DFT results

Q: What does PBEsol+SOC give for rock-salt plutonium monobismuthide (remark: not the ground state)?
A: The density of states within about 0.4 eV of the Fermi energy is 2.788 states/eV per atom, the largest atomic spin magnetic moment is 4.725 μ_B and the highest atom-resolved orbital moment m_L in absolute value is 2.966 μ_B.
As measured, PuBi (Fm-3m) has an ordered moment of 0.5 μB (for Pu).

Q: What does LDA give for the (11-20) surface of ScMoC2 [P63/mmc] (7.8 Å film)?
A: The density of states within about 0.2 eV of the Fermi energy is 0.606 states/eV per atom.